First-principles data

- rhombohedral InTe (indium monotelluride) (R3m): HSE06 calculated Eg 1.38 eV [observed: InTe (I4/mcm): band gap 0.22 eV (polycrystal, optical absorption)]
- cubic ZnCaTl2F6 (Fm-3m): HSE06 formation enthalpy -2.68 eV per atom
- hexagonal BiCuBa (P63/mmc): r2SCAN+rVV10 formation enthalpy -0.68 eV per atom
- ZrBr2 (P-3m1), wavelength: 633, thickness: 10: PBE minimum plasma energy over polarizations 0.42 eV, first plasmon energy 1.99 eV, transparency bandwidth above the lowest plasmon energy 0.00 eV, width of the photon-energy interval showing hyperbolic behaviour 1.53 eV
- tetragonal MnNaP (P4/nmm): r2SCAN density 3.22 g/cc, ΔE vs. competing phases -161 meV/atom, E_coh per atom 3.28 eV per atom [observed: density 3.13 g/cm³ (Cu2Sb type, measured density)]
- LiAsSe2 (Cc): r2SCAN density 4.38 g/cc, ΔE vs. competing phases -14 meV/atom, E_coh per atom 3.01 eV per atom
- orthorhombic MnLi2F4 (Cmmm): r2SCAN+U formation enthalpy -2.96 eV per atom
- hexagonal GaRu3Pa2 (P63/mmc): r2SCAN mean atomic volume 17.6 A^3/atom